r²SCAN gives Mg₃TeO₆ [R3̄, No. 148] a cell volume per atom of 11.0 A^3/atom.
r2SCAN+rVV10 predicts that a random solid solution of CdGeₓSi₁₋ₓAs₂ (x = 0.5) [I4̄2d, No. 122] has a cell volume per atom of 24.3 A^3/atom.
r²SCAN predicts that a random solid solution of LaₓY₁₋ₓScO₃ (x = 0.75) [Pnma, No. 62] has a cell volume per atom of 13.1 A^3/atom.
r²SCAN predicts that a random solid solution of ZrₓSi₁₋ₓO₂ (x = 0.925) [P2₁/c, No. 14] has a cell volume per atom of 11.6 A^3/atom.
r2SCAN+U gives a random alloy of CaV0.5Al1.5O4 [Pnma] a cell volume per atom of 9.7 A^3/atom.
r²SCAN gives CsSm(CO₃)₂ [C2/c, No. 15] a cell volume per atom of 14.8 A^3/atom.
r²SCAN predicts that a random alloy of V5SSe3 [I4/m] (remark: The cell didn't keep the structure that is given, since the atoms of one kind of site moved 0.16 Å together, so its values are those of a distorted form) has a cell volume per atom of 17.9 A^3/atom.
r2SCAN+rVV10 gives WO(P2O7) [C2/m] a cell volume per atom of 12.1 A^3/atom.
r²SCAN gives a random alloy of In1.5Gd0.5O3 [Ia-3] a cell volume per atom of 13.8 A^3/atom.
r²SCAN predicts that a random solid solution of Mo₃S₂Se₂ [R3̄, No. 148] has a cell volume per atom of 20.7 A^3/atom.
r²SCAN predicts that a random solid solution of Ca₂Ge₀.₇₅Si₀.₂₅O₄ [Pnma, No. 62] has a cell volume per atom of 14.2 A^3/atom.
r²SCAN predicts that a random alloy of Sn0.25Pt0.75O2 [P42/mnm] (remark: The cell didn't keep the structure that is given, since the atoms of one kind of site moved 0.23 Å together, so its values are those of a distorted form) has a cell volume per atom of 11.1 A^3/atom.
r²SCAN gives a random solid solution of LaₓY₁₋ₓScO₃ (x = 0.625) [Pnma, No. 62] a cell volume per atom of 12.9 A^3/atom.
r²SCAN predicts that a random solid solution of ZrₓMn₁₋ₓO₂ (x = 0.938) [P2₁/c, No. 14] has a cell volume per atom of 11.7 A^3/atom.
r²SCAN gives a random solid solution of Gd₀.₃₃₃Y₂.₆₆₇GaO₆ [Cmc2₁, No. 36] a cell volume per atom of 13.3 A^3/atom.
r²SCAN gives a random solid solution of Ni₀.₇₅Fe₂.₂₅Ge [Pm3̄m, No. 221] a cell volume per atom of 12.0 A^3/atom.
r²SCAN gives Ca₂CrN₃ [P1̄, No. 2] a cell volume per atom of 13.6 A^3/atom. When it is measured, the volume is 13.78 Å³/atom (173 K, diffraction).
r²SCAN predicts that a random solid solution of PdTe₁₋ₓSbₓ (x = 0.5) [P6₃/mmc, No. 194] has a cell volume per atom of 21.2 A^3/atom.
r²SCAN gives a random solid solution of NbₓMn₁₋ₓB₂ (x = 0.5) [P6/mmm, No. 191] a cell volume per atom of 8.8 A^3/atom.
r²SCAN predicts that Li₄TaNb₃O₁₂ [R3, No. 146] has a cell volume per atom of 10.6 A^3/atom.
r²SCAN gives a random alloy of Sc2S1.9Se1.1 [Fddd] a cell volume per atom of 22.4 A^3/atom.
r2SCAN+rVV10 predicts that CdS2O6F2 [P-3] has a cell volume per atom of 14.3 A^3/atom.
r2SCAN+rVV10 gives Hf₂NbSe₆ [C2/m, No. 12] a cell volume per atom of 24.7 A^3/atom.
r2SCAN+rVV10 gives AgPdS₄ [C2/m, No. 12] a cell volume per atom of 22.4 A^3/atom.